Calculated properties

Task: estimate the DFT-LDA result for ZnSnO<sub>2</sub> in P4mm (remark: doubtful).
Answer: electron effective mass 0.33 m_e

Q: What does DFT (PBE) give for ordered Si<sub>2.5</sub>Ge<sub>0.5</sub>N<sub>4</sub> in Pm (under biaxial strain of +2% in the (001) plane)?
A: The longest Si–neighbour distance in the first coordination sphere is 1.791 Å and the (001) out-of-plane strain is -1.430 %.

Task: estimate the DFT (PBE) result for SmLa<sub>3</sub>Ni<sub>4</sub>Si<sub>4</sub> in P4mm.
Answer: lattice parameter a 4.143 Å and cell parameter along the c axis 13.77 Å

Task: estimate the DFT (PBEsol) result for trigonal Te.
Answer: average volume per atom 31.7 Å³/atom
When it is measured, the volume is 33.77 Å³/atom (diffraction).

Q: What does DFT (PBE) give for PbF<sub>2</sub> in Fm-3m?
A: The K<sub>0</sub> is 68 GPa.
Measurements on it find a bulk modulus of 61.1 GPa (cubic, 300 K).

Task: estimate the DFT (PBE) result for ordered Sn<sub>0.5</sub>Ge<sub>0.5</sub>O<sub>2</sub> in I4<sub>1</sub>md.
Answer: lattice parameter a 6.617 Å, cell parameter along the c axis 6.150 Å, mass density 6.299 g/cm³ and mean NN distance 1.933 Å

Q: What does DFT (PBEsol) give for wurtzite HgTe in P6<sub>3</sub>mc (keeping the CdTe lattice)?
A: The wavenumber of the lowest-lying optical phonon at the Brillouin zone centre (negative if imaginary) is 16.99 1/cm.

Q: What does PBE+D3(BJ) give for PtBi<sub>2</sub> in I4/mmm (under biaxial strain of +2% in the (001) plane)?
A: The average volume per atom is 24.6 Å³/atom.
Experiment gives unstrained PtBi2 (Pa-3) a volume of 25.09 Å³/atom (diffraction).

Task: estimate the PBE+U result for Gd<sub>2</sub>Au<sub>2</sub>Sn in P4/mbm.
Answer: largest atomic spin magnetic moment 6.930 μ_B

Q: What does DFT (r2SCAN) give for wurtzite BeSe?
A: The K<sub>0</sub> is 80 GPa.
As measured, BeSe (F-43m) has a bulk modulus of 92.2 GPa.

Task: estimate the DFT (PBEsol) result for C<sub>5</sub>Si<sub>7</sub> in P3m1 (sheared by +3.6% between the [1-100] and [0001] axes).
Answer: mean NN distance 1.851 Å, smallest first-neighbour distance of silicon 1.881 Å and longest Si–neighbour distance in the first coordination sphere 1.936 Å

Task: estimate the PET-MAD-S 1.6+D3(BJ) (machine-learned potential) result for CaPbHfTiO6 in I-4 (-1% biaxial strain in the (110) plane).
Answer: average volume per atom 12.2 Å³/atom

Q: What does WC give for SrPbRu<sub>2</sub>O<sub>6</sub> in I-42m (remark: doubtful: it includes the strain energy of another functional's geometry)?
A: The E<sub>form</sub> is -1.55 eV/atom.

Task: estimate the PET-MAD-S 1.6 (machine-learned potential) result for Cd<sub>3</sub>ZnS<sub>3</sub>Se in Pm (uniaxial strain ε = +2.25% along [010]).
Answer: E(ε) − E(0) 2.026 meV atom⁻¹ and applied uniaxial stress (σ > 0 for tension) 1.169 GPa

Task: estimate the MS2 result for monoclinic Cr3Se4 in C2/m (+2% uniaxial strain along [010], other dimensions held).
Answer: DOS near E<sub>F</sub> (about ±0.2 eV) 0.256 states/eV per atom, spin polarisation near the Fermi level 89.19 %, largest atomic spin magnetic moment 3.508 μ_B, E(ε) − E(0) 3.055 meV atom⁻¹ and applied uniaxial stress (σ > 0 for tension) 2.544 GPa
Experimentally, unstrained Cr3Se4 (C2/m) has an ordered moment of 3 μB (for Cr, 4.2 K, Cr II site).

Task: estimate the DFT (PBEsol) result for HfTiGe2O8 in Pm (+2.4% uniaxial strain along [010]).
Answer: lattice parameter a 6.023 Å, lattice parameter b 3.869 Å, cell parameter along the c axis 8.748 Å, mass density 4.070 g/cm³, mean NN distance 1.813 Å and smallest first-neighbour distance of oxygen 1.743 Å

Task: estimate the MACE-MPA-0 (machine-learned potential) result for SnGeSi<sub>2</sub>O<sub>8</sub> in C2 (under biaxial strain of +3.6% in the (001) plane).
Answer: E(ε) − E(0) 6.568 meV atom⁻¹ and average in-plane stress (tensile positive) 1.698 GPa

Q: What does rev-vdW-DF2 give for ordered W<sub>0.5</sub>Mo<sub>0.5</sub>S<sub>2</sub> in P-6m2 (remark: doubtful: it includes the strain energy of another functional's geometry)?
A: The E<sub>form</sub> is -1.00 eV/atom.

Task: estimate the DFT (PBEsol) result for SiGe<sub>2</sub>N<sub>4</sub> in P2<sub>1</sub>/m (remark: doubtful).
Answer: E<sub>form</sub> -0.55 eV/atom

Q: What does EAM (force field) give for Fe<sub>6</sub>Co<sub>5</sub>Ni in Cmmm (under biaxial strain of -1% in the (100) plane)?
A: The average volume per atom is 11.3 Å³/atom.

Task: estimate the MACE-MPA-0 (machine-learned potential) result for In<sub>10</sub>GaSn in C2.
Answer: wavenumber of the lowest-lying optical phonon at the Brillouin zone centre (negative if imaginary) 21.12 1/cm

Q: What does PBE+D3(BJ) give for BiSb in P6<sub>3</sub>/mmc?
A: The average volume per atom is 32.2 Å³/atom.

Q: What does DFT (r2SCAN) give for an atomically thin sheet of WS<sub>2</sub> (isotropic in-plane strain of +2%)?
A: The E<sub>vac</sub> − E<sub>CBM</sub> is 4.35 eV.

Q: What does GFN1-xTB (tight binding) give for Si<sub>3</sub>C in R3m?
A: The average volume per atom is 16.3 Å³/atom.

Q: What does DFT (PBE) give for ordered Zr<sub>0.5</sub>Ti<sub>0.5</sub>N in R-3m (uniaxial strain ε = -2.4% along [11-20])?
A: The theoretical bandgap energy is 0.00 eV.

Task: estimate the DFT (PBEsol) result for SnGeTi₂O₈ in P3 (under 3 GPa pressure).
Answer: electron effective mass 1.48 m_e

Task: estimate the r²SCAN+D3(BJ) result for CuSbBr<sub>2</sub>I<sub>2</sub> in P2/m (pressurized to 1.5 GPa) (remark: doubtful).
Answer: m<sub>h</sub>* (harmonic average over directions) 0.927 m_e

Q: What does DFT (r2SCAN) give for MoPt2-type VPt2 in Immm?
A: The average volume per atom is 14.4 Å³/atom.
Experiment gives VPt2 (Immm) a volume of 14.39 Å³/atom (diffraction).

Q: What does PET-OMAD-S (machine-learned potential) give for Zr<sub>5</sub>Al<sub>2</sub>C<sub>3</sub> in R-3m?
A: The average volume per atom is 16.1 Å³/atom.

Task: estimate the vdW-DF-cx result for ilmenite-type LiNbO<sub>3</sub> in R-3.
Answer: wavenumber of the lowest-lying optical phonon at the Brillouin zone centre (negative if imaginary) 172.4 1/cm

Task: estimate the DFT (PBE) result for spinel MnRh<sub>2</sub>O<sub>4</sub> (sheared by +2.25% between the [001] and [110] axes).
Answer: net magnetic moment μ 0.00 μ_B/atom

Q: What does PBE+U give for Gd<sub>4</sub>Zn<sub>5</sub>Ge<sub>6</sub> in Cmc2<sub>1</sub>?
A: The E<sub>form</sub> is -0.54 eV/atom.